First-principles data

| Compound | Symmetry | Case | lab value | Method | Remark | Result |
|---|---|---|---|---|---|---|
| ordered PbS0.4Se0.6 | R-3m | - | - | DFT-PBE | - | unit-cell edge length a 4.336 Å; c-axis lattice parameter 53.12 Å; mass per unit volume 7.700 g/cm3; mean nearest-neighbour distance 3.058 Å; d_min(Pb–first shell) 3.020 Å; maximum first-shell Pb–neighbour separation r_max 3.099 Å |
| TaNbO5 | Pm | +2% uniaxial strain along [100] | - | DFT-PBEsol | - | unit-cell edge length a 3.918 Å; lattice parameter b 3.844 Å; c-axis lattice parameter 6.733 Å; mass per unit volume 6.051 g/cm3; mean nearest-neighbour distance 1.920 Å; d_min(Ta–first shell) 1.925 Å |
| SnGe3 | C2/m | - | - | DFT-PBEsol | - | unit-cell edge length a 13.82 Å; lattice parameter b 4.174 Å; c-axis lattice parameter 7.244 Å; mass per unit volume 5.429 g/cm3; mean nearest-neighbour distance 2.507 Å; β (conventional cell) 99.84 deg |
| Fe2S3 | R-3c | - | Fe2S3 (phase not stated): density = 4.3 g/cm³ (293 K) | DFT-PBE | - | unit-cell edge length a 5.835 Å; c-axis lattice parameter 14.00 Å; mass per unit volume 5.017 g/cm3; mean nearest-neighbour distance 2.251 Å; d_min(Fe–first shell) 2.251 Å; maximum first-shell Fe–neighbour separation r_max 2.257 Å |
| In2Ga2Se3Te | P3m1 | - | - | PBE+D3(BJ) | - | unit-cell edge length a 3.975 Å; c-axis lattice parameter 16.37 Å; mass per unit volume 5.437 g/cm3; mean nearest-neighbour distance 2.608 Å |
| CoFe2V2O8 | Cmce | - | - | PBE+U | - | unit-cell edge length a 6.122 Å; lattice parameter b 11.97 Å; c-axis lattice parameter 8.395 Å |
| Ta2NbN3 | P-62m | biaxial ε_∥ = -1%, (0001) plane | - | DFT-PBE | - | unit-cell edge length a 5.062 Å; c-axis lattice parameter 5.804 Å; mass per unit volume 12.81 g/cm3; mean nearest-neighbour distance 2.222 Å; d_min(Ta–first shell) 2.218 Å; maximum first-shell Ta–neighbour separation r_max 2.228 Å |
| Au3Ag4In5 | P3m1 | biaxial ε_∥ = +1%, (0001) plane | - | PBE+D3(BJ) | - | unit-cell edge length a 3.117 Å; c-axis lattice parameter 29.11 Å; mass per unit volume 10.82 g/cm3; mean nearest-neighbour distance 2.927 Å; d_min(Ag–first shell) 2.832 Å; maximum first-shell Ag–neighbour separation r_max 3.117 Å |
| Ge2Si4C | Cm | -2% biaxial strain in the (010) plane | - | DFT (LDA) | - | unit-cell edge length a 11.89 Å; lattice parameter b 3.674 Å; c-axis lattice parameter 10.69 Å; mass per unit volume 3.851 g/cm3; mean nearest-neighbour distance 2.091 Å; d_min(Ge–first shell) 1.959 Å |
| Na5FeO4 | Pmmn | - | - | PBE+U | - | unit-cell edge length a 7.230 Å; lattice parameter b 7.473 Å; c-axis lattice parameter 5.477 Å |
| TiSi2O6 | C2 | pressurized to 7.5 GPa | - | DFT-PBE | - | unit-cell edge length a 8.798 Å; lattice parameter b 4.645 Å; c-axis lattice parameter 5.415 Å; mass per unit volume 3.002 g/cm3; mean nearest-neighbour distance 1.643 Å; d_min(O–first shell) 1.617 Å |
| TiVSiGe | Pm | - | - | DFT-PBEsol | - | unit-cell edge length a 2.800 Å; lattice parameter b 3.665 Å; c-axis lattice parameter 5.647 Å; mass per unit volume 5.865 g/cm3; mean nearest-neighbour distance 2.508 Å; β (conventional cell) 102.9 deg |
| SbVAs2F2 | P-6m2 | -4.5% biaxial strain in the (0001) plane | - | PBE+D3(BJ) | - | unit-cell edge length a 2.864 Å; c-axis lattice parameter 12.94 Å; mass per unit volume 6.512 g/cm3; mean nearest-neighbour distance 2.503 Å; d_min(F–first shell) 2.411 Å; maximum first-shell F–neighbour separation r_max 2.411 Å |
| CdGeAs4P2 | P-6m2 | pressurized to 6 GPa | - | DFT-PBEsol | - | unit-cell edge length a 3.521 Å; c-axis lattice parameter 13.04 Å; mass per unit volume 6.487 g/cm3; mean nearest-neighbour distance 2.550 Å; d_min(Ge–first shell) 2.637 Å; maximum first-shell Ge–neighbour separation r_max 2.637 Å |
| In3N2Sb | I-4m2 | - | - | DFT-PBE | doubtful | unit-cell edge length a 3.740 Å; c-axis lattice parameter 18.52 Å |
| GeSb2SeTe3 | - | 2D slab | - | DFT-PBEsol | - | unit-cell edge length a 4.128 Å; mean nearest-neighbour distance 2.899 Å; geometric thickness (center to center of the outermost atoms) 10.84 Å |
| ordered Sc0.6In0.4N | R-3m | - | - | DFT-PBEsol | - | unit-cell edge length a 3.222 Å; c-axis lattice parameter 39.18 Å; mass per unit volume 6.147 g/cm3; mean nearest-neighbour distance 2.262 Å |
| NbRu3Al2 | Cmmm | +3.6% uniaxial strain along [001] | - | DFT-PBEsol | - | unit-cell edge length a 4.239 Å; lattice parameter b 12.62 Å; c-axis lattice parameter 3.182 Å; mass per unit volume 8.785 g/cm3; mean nearest-neighbour distance 2.624 Å; d_min(Nb–first shell) 2.650 Å |
| 1T'-MoTe2 | - | - | a = 6.327, b = 3.475 Å (1T' monoclinic, XRD, on the paper's own axes), density = 7.67 g/cm³ (β, monoclinic) | PBE+D3(BJ) | - | unit-cell edge length a 6.337 Å; lattice parameter b 3.468 Å; c-axis lattice parameter 13.27 Å; mass per unit volume 8.020 g/cm3; mean nearest-neighbour distance 2.729 Å; β (conventional cell) 94.10 deg |
| Pr11Cr4In9 | Cmmm | - | - | DFT-PBE | - | unit-cell edge length a 15.10 Å; lattice parameter b 22.64 Å; c-axis lattice parameter 3.892 Å |
| YPbPS | P4/mmm | -4.5% biaxial strain in the (001) plane | - | DFT-PBE | - | unit-cell edge length a 3.923 Å; c-axis lattice parameter 5.916 Å; mass per unit volume 6.551 g/cm3; mean nearest-neighbour distance 2.774 Å; d_min(Y–first shell) 2.774 Å; maximum first-shell Y–neighbour separation r_max 2.958 Å |
| Ruddlesden-Popper Sr2ZrO4 | I4/mmm | [110] axis strained uniaxially by +0.5% | - | DFT-r2SCAN | - | unit-cell edge length a 4.129 Å; c-axis lattice parameter 12.77 Å; mass per unit volume 5.041 g/cm3; mean nearest-neighbour distance 2.173 Å; d_min(Sr–first shell) 2.400 Å; maximum first-shell Sr–neighbour separation r_max 2.400 Å |
| L10 CoPt | - | magnetic ordering: ferromagnetic | CoPt (P4/mmm): a = 2.691, c = 3.684 Å (diffraction); CoPt (phase not stated): density = 15.74 g/cm³ (annealed, partially ordered) | DFT-PBEsol | - | unit-cell edge length a 2.654 Å; c-axis lattice parameter 3.665 Å; mass per unit volume 16.34 g/cm3; mean nearest-neighbour distance 2.623 Å |
| Hf2Ti2NbN5 | Cm | - | - | DFT-PBEsol | - | unit-cell edge length a 9.767 Å; lattice parameter b 4.366 Å; c-axis lattice parameter 6.911 Å; mass per unit volume 9.796 g/cm3; mean nearest-neighbour distance 2.137 Å; β (conventional cell) 134.9 deg |
| Hf3InN4 | Pm-3m | - | - | DFT-PBE | - | unit-cell edge length a 4.609 Å; mass per unit volume 11.98 g/cm3; mean nearest-neighbour distance 2.305 Å |
| Mn3Al4O6F6 | I-43m | - | - | PBE+U | - | unit-cell edge length a 8.408 Å |
| HfSi3O8 | C2 | - | - | DFT-PBE | - | unit-cell edge length a 7.546 Å; lattice parameter b 7.669 Å; c-axis lattice parameter 7.603 Å; mass per unit volume 2.949 g/cm3; mean nearest-neighbour distance 1.653 Å; β (conventional cell) 90.01 deg |
| Mg | I4/mmm | - | - | DFT-PBEsol | doubtful | unit-cell edge length a 3.658 Å; c-axis lattice parameter 3.346 Å |
| Al2B2N3P | P-6m2 | - | - | rVV10 | - | unit-cell edge length a 3.226 Å; c-axis lattice parameter 13.98 Å; mass per unit volume 1.959 g/cm3; mean nearest-neighbour distance 1.862 Å |
| Cs2KCo3F9 | P63/mmc | - | - | PBE+U | - | unit-cell edge length a 6.113 Å; c-axis lattice parameter 14.73 Å |
| ordered Ga0.5Al0.5P | Pmn21 | biaxial ε_∥ = -1.5%, (001) plane | - | DFT-PBEsol | - | unit-cell edge length a 3.800 Å; lattice parameter b 7.599 Å; c-axis lattice parameter 5.530 Å; mass per unit volume 3.300 g/cm3; mean nearest-neighbour distance 2.347 Å; d_min(Al–first shell) 2.352 Å |
| MgNi2O3 | P-3m1 | -3% biaxial strain in the (0001) plane | - | DFT-PBEsol | - | unit-cell edge length a 2.882 Å; c-axis lattice parameter 7.321 Å; mass per unit volume 5.982 g/cm3; mean nearest-neighbour distance 2.060 Å; d_min(Mg–first shell) 2.052 Å; maximum first-shell Mg–neighbour separation r_max 2.052 Å |